Calculated properties

Within LAK, GaAlBN3 in P3m1, No. 156 is found to have a harmonic average of the effective mass of holes over crystal directions of 0.596 m_e.
Measurements on unstrained RuGe0.5Si0.5 (alloy, P213) find a band gap of 0.2 eV (electrical transport). ordered RuGe0.5Si0.5 in P21, No. 4 (+1.5% biaxial strain in the (001) plane, other dimensions held) was studied in HSE06@PBE (remark: doubtful: the step to a band edge, which was taken from another method's bands, may not hold here), where its theoretical band-gap energy equals 0.19 eV.
Within MACE-MPA-0 (machine-learned potential), thorium hexaboride in Pm-3m, No. 221 (-1.6% biaxial strain in the (001) plane) is found to have a lowest Γ-point phonon frequency excluding acoustic modes (imaginary reported as negative) of 150.0 cm⁻¹.
Within HSE06@PBE, Ga2AlInO6 in R3, No. 146 is found to have a theoretical band-gap energy of 4.00 eV.
Within WC, IrCoAl2 in P4/mmm is found to have a D(E) averaged from about 0.2 eV below to about 0.2 eV above EF of 0.320 states/eV per atom, a mean magnitude of the group velocity on the Fermi surface of 3.823 10⁵ m/s, a spin polarisation of the electronic states near the Fermi level of 15.13 % and a highest spin moment of any atom of 0.253 Bohr magnetons.
Ga3NO3 in R-3m, No. 166 was studied in GGA-PBE, where its volume equals 10.7 Å³ per atom.
In3Ga3N4As2 in P3m1 was studied in SCAN (remark: doubtful: it includes the strain energy of another functional's geometry), where its formation energy equals -0.09 eV atom⁻¹.
TlBiMo2O6 in Pmm2, No. 25 was studied in r2SCAN+rVV10, where its a-axis length equals 4.142 Å, its cell length b equals 8.051 Å, its c-axis lattice parameter equals 3.909 Å, its mass per unit volume equals 8.935 g/cc, its average nearest-neighbour interatomic distance equals 2.100 Å and its shortest O–X distance (X in the first shell) equals 1.917 Å.
As measured, unstrained GaP (F-43m) has a highest zone-centre phonon of 366 cm⁻¹ (300 K, infrared reflectivity). Within GGA-PBEsol, gallium monophosphide (+2% biaxial strain in the (110) plane) (remark: without LO-TO splitting) is found to have an ω_max(Γ) of 349 cm⁻¹.
Sn2Si3GeSb8 in Pm, No. 6 was studied in r²SCAN, where its mass per unit volume equals 5.138 g/cc, its average nearest-neighbour interatomic distance equals 2.654 Å, its a-axis length equals 10.47 Å, its cell length b equals 4.035 Å, its c-axis lattice parameter equals 10.60 Å and its β (conventional cell) equals 98.88 deg.
Within PET-OMAD-S (machine-learned potential), Ge2As2STe4 in Cm (remark: without LO-TO splitting) is found to have an ω_max(Γ) of 239 cm⁻¹.
gamma-tritin tetranitride was studied in GGA-PBE (remark: doubtful: it includes the strain energy of another functional's geometry), where its energy difference ΔE with respect to the P31c phase equals -85.41 meV atom⁻¹.
Ruddlesden–Popper Sr4V3O10 was studied in GGA-PBE, where its net spin moment equals 0.04 μ_B/atom.
Within GFN1-xTB (tight binding), ordered Sn0.125Si0.875 in P3m1, No. 156 (-1% biaxial strain in the (0001) plane) is found to have a volume of 22.7 Å³ per atom.
high quartz (silicon(IV) oxide) (+1.5% biaxial strain in the (11-20) plane) was studied in PET-OMAD-S (machine-learned potential), where its ΔE vs. the undeformed cell equals 3.924 meV atom⁻¹ and its average in-plane stress (tensile positive) equals 3.030 GPa.
Ti2W3CN4 in P3m1 (-1.5% biaxial strain in the (0001) plane, other dimensions held) was studied in GGA-PBEsol, where its D(E) averaged from about 0.2 eV below to about 0.2 eV above EF equals 0.373 states/eV per atom, its ΔE vs. the undeformed cell equals 12.76 meV atom⁻¹ and its average in-plane stress (tensile positive) equals -13.89 GPa.